DFT results

With LDA (VWN), we obtain for wurtzite AlP [P6$_3$mc, no. 186] a calculated band gap of 1.80 eV. Experimentally, AlP (F-43m) has a band gap of 2.45 eV (300 K, indirect).
Calculations on VZr2CN2 [Immm] with DFT (PBE) yield a formation energy of -1.19 eV per atom.
Calculations on Ni2AsBr [P-6m2] with WC yield a volume of 15.5 Å³ per atom.
With DFT (LDA), we obtain for rhombohedral LaSb$_5$O$_{12}$ [R$\bar{3}$m, no. 166] ((0001) biaxial strain, ε$_∥$ = +1.5%, ε$_⊥$ = 0) (remark: doubtful) a hole mass (harmonic mean over directions) of 2.123 m_e.
With MACE-MPA-0 (machine-learned potential), we obtain for B2 NbRu [Pm-3m] a volume of 16.1 Å³ per atom. As measured, it has a volume of 16.14 Å³/atom (diffraction).
With DFT (PBEsol), we obtain for Mg2CdZnO4 [P3m1] (P3m1 order with 20% unlike pairs) a lattice constant a of 3.322 Å, a lattice constant c of 10.80 Å, a density of 4.673 g/cm³ and a mean distance to the nearest neighbour of 1.992 Å.
Calculations on HfO2 [P42/nmc] (+1.2% uniaxial strain along [001]) with MACE-MPA-0+D3(BJ) (machine-learned potential) yield an energy relative to the unstrained cell of 1.386 meV/atom and a uniaxial stress, positive in tension of 3.235 GPa.
With DFT (PBE), we obtain for monoclinic Cd$_2$ZnTe$_3$ [Cm, no. 8] a lattice constant a of 23.77 Å, a lattice constant b of 4.577 Å, a lattice constant c of 7.937 Å, a density of 5.490 g/cm³, a mean distance to the nearest neighbour of 2.756 Å and a β of the conventional cell of 109.4 °.
Calculations on trigonal Sn$_2$GeTe$_3$ [P$\bar{3}$m1, no. 164] (sheared by +1.2% between the [1$\bar{1}$00] and [0001] axes) with DFT (PBEsol) yield an energy relative to the unstrained cell of 0.735 meV/atom and a shear stress of 0.682 GPa.
With DFT (PBE), we obtain for SrYCo4C4 [F222] (-1% biaxial strain in the (001) plane) a density of states within about 0.2 eV of the Fermi level of 0.687 states/eV per atom.
With DFT (LDA), we obtain for trigonal MgSnN$_2$ [P3m1, no. 156] a volume of 13.7 Å³ per atom.
With revTPSS, we obtain for tetragonal ZrH$_2$ [I4$_1$/amd, no. 141] a density of states within about 0.2 eV of the Fermi level of 0.482 states/eV per atom.
Calculations on rhombohedral VWCN [R3m, no. 160] ([0001] axis strained uniaxially by +1%) with DFT (PBEsol) yield a density of states within about 0.2 eV of the Fermi level of 0.437 states/eV per atom, a mean Fermi velocity of 4.602 10⁵ m/s, an energy relative to the unstrained cell of 0.938 meV/atom and a uniaxial stress, positive in tension of 3.334 GPa.
Calculations on hexagonal MnFeGe [P6$_3$/mmc, no. 194] (+0.5% (0001) biaxial strain) with DFT (LDA) yield a magnetic moment of 0.84 μB per atom.
Calculations on WMoRu6 [P-6m2] (-1% uniaxial strain along [0001]) with DFT (PBE) yield a lattice constant a of 5.514 Å, a lattice constant c of 4.317 Å, a density of 12.95 g/cm³, a mean distance to the nearest neighbour of 2.681 Å, a shortest distance from Mo to its first shell of neighbours of 2.680 Å and a longest distance from Mo to its first shell of neighbours of 2.757 Å.
Calculations on cubic HfZrPdAl [F$\bar{4}$3m, no. 216] with PET-OMat-S (machine-learned potential) (remark: without LO-TO splitting) yield a highest zone-center phonon of 237 cm⁻¹.
With DFT (PBEsol), we obtain for BaFe2TiO6 [R3] (+2% uniaxial strain along [0001]) a volume of 11.6 Å³ per atom.
Calculations on monoclinic In$_4$Ga$_4$P$_5$As$_3$ [Cm, no. 8] with DFT (PBE) yield a volume of 24.6 Å³ per atom.
Calculations on cubic AlVO$_3$ [Pm$\bar{3}$m, no. 221] with DFT (r2SCAN) yield a calculated band gap of 0.00 eV.
Calculations on tetragonal RbKMnF$_4$ [I4mm, no. 107] (+1.5% (100) biaxial strain) with DFT (PBE) (remark: doubtful) yield a calculated band gap of 1.38 eV.
Calculations on monoclinic InSe (+1.5% (010) biaxial strain) with PBE+D3(BJ) (remark: without LO-TO splitting) yield a highest zone-center phonon of 204 cm⁻¹. Measurements on unstrained InSe (γ (3R), R3m) find a highest zone-centre phonon of 225 cm⁻¹ (single crystal, A1 nonpolar mode, Raman scattering).
With DFT (r2SCAN), we obtain for monoclinic Se [C2/m, no. 12] (at p = 1 GPa) a volume of 22.5 Å³ per atom. Measurements on Se (P21/c) at ambient pressure find a volume of 30.13 Å³/atom (diffraction).
With DFT (PBE), we obtain for cubic BaFI [F$\bar{4}$3m, no. 216] (at p = 4 GPa) a volume of 32.9 Å³ per atom. As measured, BaFI (P4/nmm) at ambient pressure has a volume of 28.74 Å³/atom (diffraction).
With DFT (PBEsol), we obtain for cubic Na$_4$Br$_3$Cl [Pm$\bar{3}$m, no. 221] a volume of 25.1 Å³ per atom.